Compound  Symmetry  measured  Method  Result
dimolybdenum phosphide  P6₃/mmc, #194  -  DFT-r2SCAN  formation energy from the elements -0.31 eV per atom
K₄CdBi₂  R3̄m, #166  -  r²SCAN+rVV10  theoretical density 3.55 g cm⁻³; energy relative to competing phases 17 meV atom⁻¹; cohesive energy of the solid 1.90 eV per atom
Hf3AlC2 MAX phase  P63/mmc  -  DFT-r2SCAN  solar absorptivity of a planar surface 49 %; LSPR quality factor −ε′/ε″ (λ = 633 nm) 0.00; R(633 nm) 46 %; T_vis (daylight, 10 nm thick film) 28 %; variation of reflectance R with polarisation at 633 nm 11 points; median-to-maximum ratio of the plasma frequencies along the three principal axes 1
yttrium oxybromide  P4/nmm, #129  -  DFT-r2SCAN  effective hole mass mh* along the direction of largest mass 2.29 m₀; splitting between the top two valence bands at the VBM 0.10 eV; minimum energy separation to the next conduction band for states near the CBM 0.43 eV; closest approach in energy of the top valence band to the next lower band around the VBM 0.04 eV; average effective mass of the heavier carrier (r2SCAN) 1.83 m₀; heavier-to-lighter carrier mean effective mass ratio (r2SCAN) 2.66
HgCdSbBr  Pmma, #51  -  r²SCAN+D4  closest approach in energy of the top valence band to the next lower band around the VBM 0.15 eV; mh* along the lightest direction 0.16 m₀; effective hole mass mh* along the direction of largest mass 2.23 m₀; splitting between the top two valence bands at the VBM 0.33 eV; heavier-carrier mean m* 0.42 m₀
Cs2K8U5O20  I4/mmm  -  r²SCAN, of the electrons alone, at long wavelengths  optical birefringence 0.232; optical index n 1.905
Tl₂Sn  I4/mmm, #139  -  DFT-r2SCAN  formation energy from the elements 0.06 eV per atom
Li₃Ga  P6₃/mmc, #194  -  DFT-r2SCAN  formation energy from the elements -0.18 eV per atom
LiRhSi4  I4/mcm  -  DFT-r2SCAN  theoretical density 4.44 g cm⁻³; cohesive energy of the solid 4.56 eV per atom; D(EF) 0.08 per eV per atom
K2NiF4-type Rb2MgF4  I4/mmm  -  DFT-HSE06  theoretical smallest valence-to-conduction band separation at the same k-point 8.88 eV
tysonite lanthanum fluoride  P3̄c1, #165  volume = 13.74 Å³/atom (diffraction)  DFT-r2SCAN  volume per atom 13.7 Å3/atom
Cs₂CaF₄  I4/mmm, #139  -  DD-r²SCANH with spin-orbit coupling  bandgap difference (lowest direct − fundamental, DD-r2SCANH) 0.14 eV